At the BLYP level, Pb2Zn2BiSbF2 [P4mm] shows a formation energy per atom of -0.9 eV/atom.
According to r²SCAN, ordered PbCdS0.5Se1.5 [#6] has a formation energy per atom of -0.7 eV/atom.
According to B3PW91, Al3BN3P [#156] has a calculated lowest direct bandgap of 2.945 eV.
At the HSE level, WRh2Al [#123] shows a lowest zone-center optical phonon frequency (negative if imaginary) of 139.9 cm^-1.
At the DFT-LDA level, Rh2Sb [#194] shows a volume of 17 Å^3/atom. Measurements on Rh2Sb (Pnma) find a volume of 15.89 Å³/atom (diffraction).
At the r²SCAN level, β-MoGe2 [I4/mmm] (+0.8% uniaxial strain along [001]) shows a lowest zone-center optical phonon frequency (negative if imaginary) of 186.8 cm^-1.
At the r²SCAN+rVV10 level, Mg3Ir2Ag [#123] shows a volume of 16 Å^3/atom.
According to B3PW91, Al7P2As3Sb2 [#160] has a calculated electronic band gap of 1.4 eV.
According to vdW-DF2, HfSn2Se6 [#12] has a lowest zone-center optical phonon frequency (negative if imaginary) of 19.60 cm^-1.
According to r²SCAN, LaSc3N4 [#215] has a formation energy per atom of -1.7 eV/atom.
At the M05 level, GaSb shows a calculated electronic band gap of 1.5 eV. Experimentally, it has a band gap of 0.73 eV (298 K).
At the r²SCAN+SOC level, InGa5N5Sb [#156] shows a formation energy per atom of -0.3 eV/atom.
At the GGA-PBEsol level, In2SSe2 [#109] shows a m_h* (harmonic average over directions) of 0.426 m_e, a G_VRH of 7.82 GPa, a Young's modulus (Voigt–Reuss–Hill average) of 20.47 GPa, an elastic constant C11 of 43.80 GPa and an elastic constant C12 of 8.42 GPa.
At the r²SCAN level, LiAgPbSnS2Se2 [P1] (remark: doubtful) shows an electron band mass of 0.58 m_e.
At the MACE-MPA-0 (machine-learned potential) level, HfTiPd [P4/nmm] shows a G_VRH of 47.20 GPa, a Young's modulus (Voigt–Reuss–Hill average) of 126.7 GPa, an elastic constant C11 of 190.7 GPa, an elastic constant C12 of 85.38 GPa, an elastic constant C13 of 117.9 GPa and an elastic constant C33 of 179.1 GPa.
At the vdW-DF2 level, ordered In0.75Al0.25P0.75Sb0.25 [#25] shows a volume of 29 Å^3/atom.
At the BEEF-vdW level, HfZrAl [P63/mmc] shows a volume of 20 Å^3/atom.
According to r²SCAN, CaYAu2Zn2 [C2/m] has a N(E) within ~0.4 eV of E_F of 0.571 states/eV per atom and a frequency of the highest optical mode at Γ in the computed cell of 191.8 cm^-1.
At the r²SCAN level, ordered BeCd0.5Zn0.5SeS [#5] shows an ε_s of 9.
According to r²SCAN, WP [#194] (starting from the NiAs-type structure) has a room-temperature resistivity of 20 μΩ cm. When WP (orthorhombic MnP-type (B31), Pnma) is measured, the resistivity is 40 μΩ cm (single crystal, 295 K, four-probe resistivity).
At the HSE level, Al2Cu [#12] shows a N(E) within ~0.2 eV of E_F of 0.258 states/eV per atom.
According to GGA-PBEsol, ZrCo2P2 [#139] (remark: without LO-TO splitting) has a highest phonon wavenumber at q = 0 (without LO–TO splitting) of 486 cm^-1.
At the GGA-PBEsol level, Gd2Si2O7 [#12] (remark: without LO-TO splitting) shows a highest phonon wavenumber at q = 0 (without LO–TO splitting) of 1041 cm^-1.
According to MACE-MPA-0 (machine-learned potential), Mo4W3Al [Pmmm] has a lowest zone-center optical phonon frequency (negative if imaginary) of 91.43 cm^-1.
According to r²SCAN, Hg2AgInSe4 [I-42m] has a volume of 29 Å^3/atom.
According to r²SCAN+D3(BJ), LuAlCl6 [C2] (remark: doubtful) has an electron band mass of 1.17 m_e.
According to optPBE-vdW, AlB2N3 [#156] (under uniaxial strain of +1% in the [11-20] direction) has a volume of 8 Å^3/atom.
According to PET-MAD-S 1.6 (machine-learned potential), ordered RbAu3Se1.5S0.5 [#8] has a lowest zone-center optical phonon frequency (negative if imaginary) of 21.52 cm^-1.
According to HSE12s, Zn3Y6Al2In [#71] has a N(E) within ~0.4 eV of E_F of 0.494 states/eV per atom.
According to GGA-PBEsol, Fe6AlGe [P4/mmm] has a total magnetic moment per atom of 1.7 μ_B/atom.
According to GGA-PBEsol, LiNbRhIn [#216] (remark: without LO-TO splitting) has a highest phonon wavenumber at q = 0 (without LO–TO splitting) of 415 cm^-1.
At the vdW-DF-cx level, RbCsPdC2 [P3m1] shows a formation energy per atom of 0.0 eV/atom.